DFT (PBEsol) run on HgZnSe2O8 in Pm finished: V/N = 13.0 Å^3/atom
DFT (PBE) run on disodium telluride (Na₂Te) in I4/mmm, no. 139 finished: V/N = 32.9 Å^3/atom [expt.: Na2Te (Fm-3m): volume = 32.60 Å³/atom (diffraction)]
PBE+D3(BJ) run on TiSn2Se6 in R-3 finished: V/N = 24.0 Å^3/atom
rigid-ion Morse (force field) run on anatase-type zirconium(IV) oxide in I4₁/amd, no. 141 finished: V/N = 14.2 Å^3/atom [expt.: ZrO2 (P21/c): volume = 11.72 Å³/atom (diffraction)]